First-principles data

In the lab, TaPd3 (I4/mmm) shows a volume of 15.01 Å³/atom (diffraction). At the MS1 level, TaPd3 in Pmmn shows a V/N of 15.0 Å3/atom. At the LAK level, tetragonal Ta<sub>5</sub>Cr<sub>4</sub> in I4/mmm, No. 139 (under biaxial strain of -2% in the (110) plane) shows a D(E) averaged from about 0.2 eV below to about 0.2 eV above E<sub>F</sub> of 0.740 states/eV per atom. According to PBEsol, tetragonal YScZr<sub>6</sub>Cu<sub>4</sub> in I4mm, No. 107 (remark: doubtful: it relaxed to a cell whose proportions differ from the given one's by over 8%) has a D(E) averaged from about 0.4 eV below to about 0.4 eV above E<sub>F</sub> of 0.895 states/eV per atom. According to MACE-MPA-0 (machine-learned potential), tetragonal ZnTiN<sub>2</sub> (zinc titanium nitride) in I-42d, No. 122 has a G<sub>Hill</sub> of 55.53 GPa, a VRH-averaged elastic modulus E of 148.3 GPa, an elastic stiffness constant C<sub>11</sub> of 177.2 GPa, an elastic stiffness constant C<sub>12</sub> of 125.4 GPa, an elastic stiffness constant C<sub>13</sub> of 134.7 GPa and an elastic stiffness constant C<sub>33</sub> of 219.7 GPa. According to LDA, orthorhombic HfFe<sub>3</sub>PtNi in Pmm2, No. 25 (2.5 GPa) has a magnetization M of 1.15 μB/atom. According to PBEsol, tetragonal Cs<sub>2</sub>TlCl<sub>5</sub> in I4mm, No. 107 has a formation enthalpy of -1.46 eV per atom. According to WC, CrGaB2O6 in R-3 (+2.25% uniaxial strain along [0001]) has a computed energy band gap of 2.11 eV. At the LDA level, monoclinic Cs<sub>6</sub>RbKAg<sub>4</sub>P<sub>4</sub> in Cm, No. 8 (remark: doubtful: it includes the strain energy of another functional's geometry) shows a formation enthalpy of -0.40 eV per atom. At the PBE0 level, monoclinic Hf<sub>3</sub>ZrPd<sub>4</sub>Ge<sub>4</sub> in Pm, No. 6 (under biaxial strain of -0.5% in the (001) plane) shows a V/N of 16.7 Å3/atom. According to r²SCAN, Pb₅SSeTe₃ in R3m, no. 160 has a formation enthalpy of -0.38 eV per atom. According to r²SCAN, Ga4P2AsSb in P3m1 (+1.5% biaxial strain in the (0001) plane) has an a-axis length of 4.059 Å, a lattice constant c of 13.16 Å, a theoretical density of 4.755 g cm⁻³, a mean nearest-neighbour distance of 2.428 Å, a distance from phosphorus to the closest atom in its first coordination shell of 2.361 Å and a longest P–X distance (X = first-shell neighbor) of 2.452 Å. At the r²SCAN level, monoclinic Rb<sub>2</sub>Al<sub>2</sub>Se<sub>3</sub>S in Pm, No. 6 shows a V/N of 34.4 Å3/atom. According to rVV10, Fe3SiTe2 in P63/mmc has a formation enthalpy of -0.13 eV per atom. At the PBEsol level, monoclinic Ni<sub>8</sub>As<sub>2</sub>P in C2/m, No. 12 shows a D(E) averaged from about 0.4 eV below to about 0.4 eV above E<sub>F</sub> of 0.570 states/eV per atom. At the MS2 level, tetragonal Ta<sub>2</sub>Ir in I4/mmm, No. 139 (+2% uniaxial strain parallel to [001]) shows a D(E) averaged from about 0.2 eV below to about 0.2 eV above E<sub>F</sub> of 0.878 states/eV per atom, a Fermi velocity averaged over the Fermi surface of 4.225 10⁵ m/s, a strain energy of 5.195 meV per atom and a longitudinal stress in uniaxial tension (+) or compression (−) of 5.434 GPa. Experimentally, Kr (solid, Fm-3m) has an electron mass of 0.5 m_e (from Wannier series of methyl iodide impurity, impurity absorption spectra). According to HSE06+D3, cubic Kr (krypton) in Fm-3m, No. 225 has an electron effective mass m* of 0.52 m0. According to MACE-MPA-0 (machine-learned potential), orthorhombic Fe<sub>5</sub>PdNi<sub>6</sub> in Cmmm, No. 65 has a V/N of 11.8 Å3/atom. At the PBEsol level, Rb2MnI4 in I4/mmm (remark: not the ground state) shows a computed energy band gap of 0.45 eV. At the HSE06 level, tetragonal SrCu<sub>2</sub>Ga<sub>2</sub> in P4/nmm, No. 129 shows a V/N of 19.4 Å3/atom. At the HSE06 level, tetragonal Ta<sub>4</sub>AlW<sub>5</sub> in P4/mmm, No. 123 (under biaxial strain of -1.2% in the (100) plane) shows a computed energy band gap of 0.00 eV. According to r2SCAN+D3(BJ), C20H10N2 in P-1 (at 1.5 GPa) (remark: doubtful: two programs disagree under rVV10) has a hole effective mass (harmonic mean over directions) of 2.506 m0. At the B1WC level, triclinic Mo<sub>2</sub>OsTe<sub>4</sub> in P-1, No. 2 shows a computed minimum direct energy gap of 1.163 eV. According to r²SCAN, Pb₂FeMoO₆ in Fm3̄m has a V/N of 12.6 Å3/atom. According to HSE06, tetragonal RuFe<sub>2</sub>AlC in P4/mmm, No. 123 has a D(E) averaged from about 0.2 eV below to about 0.2 eV above E<sub>F</sub> of 0.230 states/eV per atom, a spin polarization P close to the Fermi level of 12.32 % and a maximum local spin moment of 2.507 μ_B. Experimentally, Pd2B (Pnnm) at ambient pressure has a volume of 12.47 Å³/atom (diffraction). At the optPBE-vdW level, orthorhombic Pd<sub>2</sub>B in Pnnm, No. 58 (4 GPa) shows a V/N of 12.8 Å3/atom. According to PBEsol, orthorhombic La<sub>2</sub>Pt<sub>8</sub>P in Amm2, No. 38 has a formation enthalpy of -0.93 eV per atom. According to SevenNet-l3i5 (machine-learned potential), Hf5Se4 in I4/m has an elastic stiffness constant C<sub>44</sub> of 42.37 GPa, a ν<sub>H</sub> of 0.311, a longitudinal wave speed c<sub>L</sub> in a polycrystal of 3.542 km s⁻¹, a transverse elastic wave velocity in the polycrystal of 1.856 km s⁻¹ and a θ<sub>D</sub> from elastic constants of 221.0 K. In experiments on MoAl5 (P6322), the volume is 15.43 Å³/atom (diffraction). At the EAM (force field) level, hexagonal MoAl<sub>5</sub> in P6<sub>3</sub>22, No. 182 shows a V/N of 17.0 Å3/atom. At the r²SCAN level, orthorhombic Ca<sub>2</sub>Nb<sub>2</sub>SnGe in Cmcm, No. 63 shows a V/N of 23.5 Å3/atom. At the PET-MAD-S 1.6+D3(BJ) (machine-learned potential) level, Na2MgTiS4 in I-42m shows a G<sub>Hill</sub> of 11.63 GPa, a VRH-averaged elastic modulus E of 31.47 GPa, an elastic stiffness constant C<sub>11</sub> of 52.45 GPa, an elastic stiffness constant C<sub>12</sub> of 24.55 GPa, an elastic stiffness constant C<sub>13</sub> of 14.08 GPa and an elastic stiffness constant C<sub>33</sub> of 126.2 GPa. Experiment gives unstrained InGaSe2 (I4/mcm) a = 8.051, c = 6.317 Å (X-ray diffraction). At the r²SCAN level, TlSe-type InGaSe<sub>2</sub> (+1.6% uniaxial strain parallel to [110]) shows an a-axis length of 8.161 Å, a lattice constant c of 6.318 Å, a theoretical density of 5.407 g cm⁻³, a mean nearest-neighbour distance of 2.614 Å, a distance from indium to the closest atom in its first coordination shell of 3.159 Å and a longest In–X distance (X = first-shell neighbor) of 3.466 Å. According to r²SCAN, monoclinic Cd<sub>4</sub>SnSiO<sub>8</sub> in P2/m, No. 10 (3 GPa) (remark: doubtful) has a hole effective mass (harmonic mean over directions) of 5.475 m0.